At the GW (G0W0@r²SCAN) level, trigonal Be₂NaCs₃F₈ in P3̄m1, no. 164 shows a calculated bandgap of 11.49 eV.
According to hybrid DFT (HSE06), tetragonal rubidium cadmium tribromide in P4/mbm, no. 127 has a calculated bandgap of 2.51 eV.
At the hybrid DFT (HSE06) level, monoclinic HfTeSe₂ in P2₁/m, no. 11 shows a calculated bandgap of 0.08 eV.
As measured, AgNbO3 (Pbcm) has a band gap of 2.8 eV (polycrystal, UV-vis absorption). According to r²SCANh, AgNbO3 in Pbcm has a calculated bandgap of 2.97 eV.